Calculations on orthorhombic tridymite (SiO2) (C2221) with Tersoff (force field) yield a volume of 15.7 Å³ per atom. When it is measured, the volume is 15.08 Å³/atom (diffraction).

Calculations on V5B2Si (#69) with TPSS yield a density of states within about 0.4 eV of the Fermi level of 0.469 states/eV per atom.